[HISS+SOC] stannite copper zinc germanium selenide [I-42m], +3% uniaxial deformation along [110]: computed smallest valence-to-conduction band gap at the same k-point = 1.209 eV, strain energy = 5.241 meV/atom, σ (uniaxial, tension positive) = 2.565 GPa [lab value: unstrained Cu2ZnGeSe4 (I-4): band gap = 1.38 eV (powder, diffuse reflectance)]
[HSE06] Ba2MgS2Br2 [I4/mmm]: computed smallest valence-to-conduction band gap at the same k-point = 3.850 eV
[HSE06] BeCN2 [I-42d], +1.5% (001) biaxial strain, out-of-plane dimension fixed: computed smallest valence-to-conduction band gap at the same k-point = 5.954 eV, hole effective mass (harmonic mean over directions) = 1.737 m₀, strain energy = 2.163 meV/atom, half-trace of the in-plane stress tensor (compression negative) = 2.555 GPa
[TPSSh] Sr2Ca2Sb2S [I4/mmm]: computed smallest valence-to-conduction band gap at the same k-point = 1.662 eV
[GW (G0W0@r²SCAN)] InAl4N2P3 [R3m], under biaxial strain of -1% in the (0001) plane: computed smallest valence-to-conduction band gap at the same k-point = 0.867 eV
[HSE06] LaGeO2Br [I4mm]: computed smallest valence-to-conduction band gap at the same k-point = 3.952 eV
[PBEsol] CdGeO3 [R-3c], on the lattice of ZnGeO3: computed smallest valence-to-conduction band gap at the same k-point = 1.835 eV
[B3LYP] Mg2BO3F [R-3c]: computed smallest valence-to-conduction band gap at the same k-point = 6.745 eV, arithmetic mean of the Voigt and Reuss shear moduli = 21.76 GPa, modulus of elasticity (Hill average) = 59.76 GPa, elastic stiffness c11 = 164.5 GPa, elastic stiffness c12 = 64.86 GPa, elastic stiffness c13 = 51.12 GPa
[r2SCAN] cadmium aluminate (CdAl2O4) [P2_1/m]: computed smallest valence-to-conduction band gap at the same k-point = 3.178 eV
[DD-RSH-CAM] Ruddlesden–Popper K2SrTa2O7: computed smallest valence-to-conduction band gap at the same k-point = 5.763 eV
[optB88-vdW] MgZn2O3 [P3m1], +2.4% strain along [11-20], no Poisson relaxation: computed smallest valence-to-conduction band gap at the same k-point = 1.180 eV [lab value: MgZn2O3 (alloy, P63mc): band gap = 3.99 eV (film, optical transmission)]
[HSE06+D3(BJ)] arsenic monoselenide (AsSe) [P2_1/c], +2% strain along [010], no Poisson relaxation: computed smallest valence-to-conduction band gap at the same k-point = 2.282 eV
[HSE06] K2ZrCu2S4 [C2/m], keeping the K2ThCu2S4 lattice: computed smallest valence-to-conduction band gap at the same k-point = 1.315 eV
[B3LYP] cadmium orthosilicate (Cd2SiO4) [I4/mmm], keeping the Ca2SiO4 lattice: computed smallest valence-to-conduction band gap at the same k-point = 3.905 eV
[DD-r²SCANH] Pb2ZrSnO6 [P4/mmm]: computed smallest valence-to-conduction band gap at the same k-point = 3.931 eV, median optical excitation energy = 7.580 eV
[evGW0@PBEsol] rhombohedral double perovskite Ba2BiTaO6, under 2 GPa: computed smallest valence-to-conduction band gap at the same k-point = 3.683 eV, median optical excitation energy = 8.214 eV [lab value: Ba2BiTaO6 (R-3): band gap = 3.2 eV (film, 40 nm, optical absorption)]
[DD-r²SCANH] Zr3TiO8 [P-43m], under 5 GPa: computed smallest valence-to-conduction band gap at the same k-point = 5.627 eV
[GLLB-SC] nitrogen (N) [C2/c], under 6 GPa: computed smallest valence-to-conduction band gap at the same k-point = 10.38 eV [lab value: N2 (Pa-3): optical gap = 8.5 eV (film, 6 K, VUV absorption)]
[PBEsol] GaAl3P4 [Pmm2], +0.75% biaxial strain in the (100) plane: computed smallest valence-to-conduction band gap at the same k-point = 1.428 eV
[HSE06] Ag2ZnGeSe4 [Pmn21]: computed smallest valence-to-conduction band gap at the same k-point = 1.011 eV
[HSE06@PBE] baddeleyite (zirconia), -4.5% strain along [001], no Poisson relaxation: computed smallest valence-to-conduction band gap at the same k-point = 5.931 eV [lab value: unstrained ZrO2 (monoclinic, P21/c): smallest direct gap = 5.3 eV (electron energy loss spectroscopy)]
[DD-PBE0] cubic perovskite potassium tantalate, under biaxial strain of +1% in the (110) plane: computed smallest valence-to-conduction band gap at the same k-point = 4.188 eV [lab value: unstrained KTaO3 (Pm-3m): smallest direct gap = 4.15 eV (295 K, spectroscopic ellipsometry)]
[evGW0@r²SCAN] NaInSnTe4 [I-4]: computed smallest valence-to-conduction band gap at the same k-point = 2.654 eV
[HSE06] Ag2CdHg3Ga2S8 [P1], under 8 GPa: computed smallest valence-to-conduction band gap at the same k-point = 1.893 eV
[HSE06] RuIn3 [P4_2/mnm], -1.6% uniaxial deformation along [100]: computed smallest valence-to-conduction band gap at the same k-point = 1.150 eV, strain energy = 2.587 meV/atom, σ (uniaxial, tension positive) = -2.097 GPa
[HSE06+D3] LiYO2 [P4/nmm]: computed smallest valence-to-conduction band gap at the same k-point = 2.937 eV, median optical excitation energy = 10.96 eV
[evGW0@r²SCAN] LiTaO3 [R-3c], +4.5% shear strain between [0001] and [1-100]: computed smallest valence-to-conduction band gap at the same k-point = 4.942 eV [lab value: unstrained LiTaO3 (R3c): smallest direct gap = 4.9 eV (298 K)]
[HLE17] α-tin monoxide: computed smallest valence-to-conduction band gap at the same k-point = 2.683 eV [lab value: smallest direct gap = 2.27 eV]
[mTASK] antifluorite magnesium germanide, +2% uniaxial deformation along [001]: computed smallest valence-to-conduction band gap at the same k-point = 2.755 eV [lab value: unstrained Mg2Ge (Fm-3m): smallest direct gap = 1.64 eV]
[DD-r²SCANH] SrZrTeO6 [P312]: computed smallest valence-to-conduction band gap at the same k-point = 6.059 eV, median optical excitation energy = 12.55 eV
[PBEsol] LiCuZnHfS4 [P222], +2% uniaxial deformation along [010]: computed smallest valence-to-conduction band gap at the same k-point = 1.467 eV
[PBEsol] Sr4Hf4O11 [Amm2]: computed smallest valence-to-conduction band gap at the same k-point = 0.760 eV